According to PET-MAD-S 1.6 (machine-learned potential), ScInN2 [P3m1] has an elastic stiffness coefficient c44 of 53.73 GPa.
At the DFT-PBE level, SnSi5 [P3m1] shows an elastic stiffness coefficient c44 of 44.69 GPa.
At the PET-OMat-S (machine-learned potential) level, Al2PAs [R3m] shows an elastic stiffness coefficient c44 of 37.67 GPa, a Poisson's ratio from the Hill-averaged bulk and shear moduli of 0.257, a Vickers hardness (empirical model) of 6.472 GPa, a longitudinal sound velocity v_l (polycrystalline) of 6.617 km s⁻¹, a transverse sound velocity v_t of the polycrystalline aggregate of 3.784 km s⁻¹ and a θ_D^el of 445.6 K.
Experiment gives Pt (Fm-3m) a C44 of 77 GPa (extrapolated to 0 K). According to DFT-PBEsol, Pt has an elastic stiffness coefficient c44 of 78.86 GPa.
At the DFT-PBE level, AlCu2Zr [Fm-3m] (with the lattice vectors of ZrCu2Cd) shows an elastic stiffness coefficient c44 of 47.39 GPa, a Poisson's ratio from the Hill-averaged bulk and shear moduli of 0.328, a longitudinal sound velocity v_l (polycrystalline) of 4.749 km s⁻¹, a transverse sound velocity v_t of the polycrystalline aggregate of 2.403 km s⁻¹ and a θ_D^el of 315.6 K.
According to PET-OMat-S (machine-learned potential), Ni6CoFe [P4/mmm] has an elastic stiffness coefficient c44 of 130.2 GPa, a Poisson's ratio from the Hill-averaged bulk and shear moduli of 0.273, a longitudinal sound velocity v_l (polycrystalline) of 5.796 km s⁻¹, a transverse sound velocity v_t of the polycrystalline aggregate of 3.240 km s⁻¹ and a θ_D^el of 484.3 K.
At the MACE-MPA-0 (machine-learned potential) level, AlScBi2O6 [P4/mmm] shows an elastic stiffness coefficient c44 of 84.14 GPa, a Poisson's ratio from the Hill-averaged bulk and shear moduli of 0.272, a longitudinal sound velocity v_l (polycrystalline) of 5.912 km s⁻¹, a transverse sound velocity v_t of the polycrystalline aggregate of 3.309 km s⁻¹ and a θ_D^el of 475.3 K.
At the EAM (force field) level, W2AuAl5 [P4/mmm] shows an elastic stiffness coefficient c44 of 33.08 GPa.
According to PET-MAD-S 1.6 (machine-learned potential), GaAlSeO6 [P-421m] has an elastic stiffness coefficient c44 of 138.8 GPa.
According to PET-OMat-S (machine-learned potential), SnInMn6 [P-6m2] (remark: not the ground state) has an elastic stiffness coefficient c44 of 52.07 GPa, a Poisson's ratio from the Hill-averaged bulk and shear moduli of 0.284, a longitudinal sound velocity v_l (polycrystalline) of 4.657 km s⁻¹, a transverse sound velocity v_t of the polycrystalline aggregate of 2.557 km s⁻¹ and a θ_D^el of 351.4 K.
At the PET-OMat-S (machine-learned potential) level, MgNaSb [P4/nmm] shows an elastic stiffness coefficient c44 of 12.92 GPa, a Poisson's ratio from the Hill-averaged bulk and shear moduli of 0.273, a longitudinal sound velocity v_l (polycrystalline) of 3.686 km s⁻¹, a transverse sound velocity v_t of the polycrystalline aggregate of 2.059 km s⁻¹ and a θ_D^el of 224.8 K.
According to PET-OMAD-S (machine-learned potential), Re3Sb2S3 [P-62m] has an elastic stiffness coefficient c44 of 72.87 GPa.
At the MACE-MPA-0 (machine-learned potential) level, TaSiC2 [P63mc] shows an elastic stiffness coefficient c44 of 39.08 GPa.
At the SevenNet-l3i5 (machine-learned potential) level, InCoAu2 [P3m1] shows an elastic stiffness coefficient c44 of 15.57 GPa, a Poisson's ratio from the Hill-averaged bulk and shear moduli of 0.455, a longitudinal sound velocity v_l (polycrystalline) of 3.218 km s⁻¹, a transverse sound velocity v_t of the polycrystalline aggregate of 0.924 km s⁻¹ and a θ_D^el of 121.6 K.
According to PET-MAD-S 1.6 (machine-learned potential), ZrSiTe [P4/nmm] (remark: doubtful: it relaxed to a cell whose proportions differ from the given one's by over 8%) has an elastic stiffness coefficient c44 of 18.27 GPa, a Poisson's ratio from the Hill-averaged bulk and shear moduli of 0.171, a longitudinal sound velocity v_l (polycrystalline) of 3.442 km s⁻¹, a transverse sound velocity v_t of the polycrystalline aggregate of 2.169 km s⁻¹ and a θ_D^el of 249.1 K.
At the DFT-PBEsol level, CdLi3 [Fm-3m] shows an elastic stiffness coefficient c44 of 21.13 GPa and a Poisson's ratio from the Hill-averaged bulk and shear moduli of 0.334.
In experiments on unstrained TiO2 (phase not stated), the longitudinal speed of sound is 9.15 km/s (298 K). In experiments on unstrained TiO2 (rutile, P42/mnm), the Poisson's ratio is 0.28, the transverse speed of sound is 5.14 km/s (polycrystal, Hill average from single-crystal data) and the Debye temperature is 781 K (from elastic constants, averaged acoustic velocities). According to PET-MAD-S 1.6 (machine-learned potential), TiO2 [P42/mnm] (with the lattice vectors of SnO2) has an elastic stiffness coefficient c44 of 95.44 GPa, a Poisson's ratio from the Hill-averaged bulk and shear moduli of 0.196, a longitudinal sound velocity v_l (polycrystalline) of 7.950 km s⁻¹, a transverse sound velocity v_t of the polycrystalline aggregate of 4.891 km s⁻¹ and a θ_D^el of 700.2 K.
According to MACE-MPA-0 (machine-learned potential), Cs6OI4 [R-3c] has an elastic stiffness coefficient c44 of 4.34 GPa, a Poisson's ratio from the Hill-averaged bulk and shear moduli of 0.272, a longitudinal sound velocity v_l (polycrystalline) of 2.047 km s⁻¹, a transverse sound velocity v_t of the polycrystalline aggregate of 1.147 km s⁻¹ and a θ_D^el of 102.1 K.
At the MACE-MPA-0 (machine-learned potential) level, Cd2CaN2 [I4/mmm] shows an elastic stiffness coefficient c44 of 1.70 GPa.
At the PET-OMat-S (machine-learned potential) level, MgCd3S3Se [P3m1] shows an elastic stiffness coefficient c44 of 15.26 GPa, a Poisson's ratio from the Hill-averaged bulk and shear moduli of 0.351, a longitudinal sound velocity v_l (polycrystalline) of 4.169 km s⁻¹, a transverse sound velocity v_t of the polycrystalline aggregate of 1.999 km s⁻¹ and a θ_D^el of 225.0 K.
At the PET-OMat-S (machine-learned potential) level, CoAg [P-6m2] shows an elastic stiffness coefficient c44 of 32.19 GPa, a Poisson's ratio from the Hill-averaged bulk and shear moduli of 0.345, a longitudinal sound velocity v_l (polycrystalline) of 4.378 km s⁻¹, a transverse sound velocity v_t of the polycrystalline aggregate of 2.131 km s⁻¹ and a θ_D^el of 291.9 K.
According to DFT-PBE, CaF2-type NiSi2 has an elastic stiffness coefficient c44 of 69.30 GPa.
According to PET-OMAD-S (machine-learned potential), LiRbH2 [P4/mmm] has an elastic stiffness coefficient c44 of 10.28 GPa, a Poisson's ratio from the Hill-averaged bulk and shear moduli of 0.209, a longitudinal sound velocity v_l (polycrystalline) of 3.987 km s⁻¹, a transverse sound velocity v_t of the polycrystalline aggregate of 2.419 km s⁻¹ and a θ_D^el of 298.7 K.
At the PET-MAD-S 1.6+D3(BJ) (machine-learned potential) level, InP [R-3m] shows an elastic stiffness coefficient c44 of 24.83 GPa.
According to MACE-MPA-0 (machine-learned potential), Zn3SSeTe [P3m1] has an elastic stiffness coefficient c44 of 19.08 GPa, a Poisson's ratio from the Hill-averaged bulk and shear moduli of 0.308, a longitudinal sound velocity v_l (polycrystalline) of 4.060 km s⁻¹, a transverse sound velocity v_t of the polycrystalline aggregate of 2.137 km s⁻¹ and a θ_D^el of 245.2 K.
At the MACE-MPA-0 (machine-learned potential) level, Mo3Sb2 [R-3m] shows an elastic stiffness coefficient c44 of 29.36 GPa, a Poisson's ratio from the Hill-averaged bulk and shear moduli of 0.352, a longitudinal sound velocity v_l (polycrystalline) of 3.837 km s⁻¹, a transverse sound velocity v_t of the polycrystalline aggregate of 1.832 km s⁻¹ and a θ_D^el of 229.0 K.
In experiments on CdTe (F-43m), the Poisson's ratio is 0.4 and the longitudinal speed of sound is 3.08 km/s. In experiments on CdTe (zincblende, F-43m), the transverse speed of sound is 1.7 km/s (300 K) and the Debye temperature is 160 K (calorimetric, low-temperature limit). According to SevenNet-l3i5+D3(BJ) (machine-learned potential), wurtzite CdTe [P63mc] has an elastic stiffness coefficient c44 of 9.36 GPa, a Poisson's ratio from the Hill-averaged bulk and shear moduli of 0.384, a longitudinal sound velocity v_l (polycrystalline) of 3.083 km s⁻¹, a transverse sound velocity v_t of the polycrystalline aggregate of 1.340 km s⁻¹ and a θ_D^el of 137.9 K.
According to PET-OMat-S (machine-learned potential), Cd2Zn2S3Se [P3m1] has an elastic stiffness coefficient c44 of 19.67 GPa, a Poisson's ratio from the Hill-averaged bulk and shear moduli of 0.324, a longitudinal sound velocity v_l (polycrystalline) of 4.334 km s⁻¹, a transverse sound velocity v_t of the polycrystalline aggregate of 2.211 km s⁻¹ and a θ_D^el of 255.6 K.
At the PET-OMAD-S+D3(BJ) (machine-learned potential) level, YSc2InN4 [I-4m2] shows an elastic stiffness coefficient c44 of 127.0 GPa, a Poisson's ratio from the Hill-averaged bulk and shear moduli of 0.225, a longitudinal sound velocity v_l (polycrystalline) of 7.670 km s⁻¹, a transverse sound velocity v_t of the polycrystalline aggregate of 4.571 km s⁻¹ and a θ_D^el of 657.2 K.
As measured, Li (Im-3m) has a C44 of 8.78 GPa (bcc, single crystal, 298 K) and a Poisson's ratio of 0.381 (acoustic pulse-echo). According to DFT-PBE, body-centered cubic Li has an elastic stiffness coefficient c44 of 11.55 GPa and a Poisson's ratio from the Hill-averaged bulk and shear moduli of 0.358.
According to DFT-PBEsol, Ir4SiGe3 [R3] has an elastic stiffness coefficient c44 of 70.94 GPa, a Poisson's ratio from the Hill-averaged bulk and shear moduli of 0.375, a longitudinal sound velocity v_l (polycrystalline) of 4.672 km s⁻¹, a transverse sound velocity v_t of the polycrystalline aggregate of 2.091 km s⁻¹ and a θ_D^el of 290.8 K.
According to MACE-MPA-0 (machine-learned potential), NbHfN2 [P3m1] (remark: doubtful: it relaxed to a cell whose proportions differ from the given one's by over 8%) has an elastic stiffness coefficient c44 of 42.88 GPa, a Poisson's ratio from the Hill-averaged bulk and shear moduli of 0.410, a longitudinal sound velocity v_l (polycrystalline) of 5.302 km s⁻¹, a transverse sound velocity v_t of the polycrystalline aggregate of 2.066 km s⁻¹ and a θ_D^el of 291.2 K.